1. half-Heusler TiPtSn in F-43m: PET-OMAD-S (machine-learned potential) (remark: without LO-TO splitting) highest zone-center phonon 214 cm-1
2. rock-salt NaBr in Fm-3m, at 4 GPa: PET-OMAD-S (machine-learned potential) (remark: without LO-TO splitting) highest zone-center phonon 185 cm-1 [measured: NaBr (Fm-3m): highest zone-centre phonon 135 cm⁻¹ (film, far-infrared transmission)]
3. cubic KTaO₃, (001) in-plane biaxial strain of +1.2%: GGA-PBEsol (remark: without LO-TO splitting) highest zone-center phonon 533 cm-1 [measured: unstrained KTaO3 (Pm-3m): highest zone-centre phonon 546 cm⁻¹ (single crystal, 300 K, hyper-Raman scattering)]
4. w-BN, 4 GPa: PET-OMAD-S (machine-learned potential) (remark: without LO-TO splitting) highest zone-center phonon 1142 cm-1 [measured: BN (hexagonal, AA' stacking, P63/mmc) at ambient pressure: highest zone-centre phonon 1367 cm⁻¹ (infrared spectroscopy)]
5. BAl₂P₂As in #119: DFT-LDA (remark: without LO-TO splitting) highest zone-center phonon 636 cm-1
6. NaAsCO in #160: SevenNet-l3i5 (machine-learned potential) (remark: without LO-TO splitting) highest zone-center phonon 2072 cm-1
7. LaAgSb₂ in #129: GGA-PBEsol (remark: without LO-TO splitting) highest zone-center phonon 160 cm-1 [measured: highest zone-centre phonon 151 cm⁻¹ (single crystal, 295 K, Raman)]
8. rocksalt YS, uniaxial [110] strain of +2%, laterally clamped: r2SCAN meta-GGA (remark: without LO-TO splitting) highest zone-center phonon 291 cm-1
9. TiTaCN in #123: MACE-MPA-0 (machine-learned potential) (remark: without LO-TO splitting) highest zone-center phonon 475 cm-1
10. cubic Na₃SbSe₄, (001) in-plane biaxial strain of +0.5%: GGA-PBEsol (remark: without LO-TO splitting) highest zone-center phonon 248 cm-1
11. W₂AlN in #194: r2SCAN meta-GGA (remark: without LO-TO splitting) highest zone-center phonon 602 cm-1
12. antifluorite Li₂Te: PBEsol+D3(BJ) (remark: without LO-TO splitting) highest zone-center phonon 333 cm-1
13. NaI in Fm-3m, at 1 GPa: PET-OMAD-S (machine-learned potential) (remark: without LO-TO splitting) highest zone-center phonon 131 cm-1 [measured: NaI (Fm-3m): highest zone-centre phonon 115 cm⁻¹ (film, far-infrared transmission)]
14. LiZnN in F-43m, at 10 GPa: DFT-LDA (remark: without LO-TO splitting) highest zone-center phonon 548 cm-1
15. ordered Mg₀.₅Zn₀.₅O in #156: GGA-PBEsol (remark: without LO-TO splitting) highest zone-center phonon 536 cm-1
16. Cu3Au-type NbIr₃: GGA-PBE (remark: without LO-TO splitting) highest zone-center phonon 164 cm-1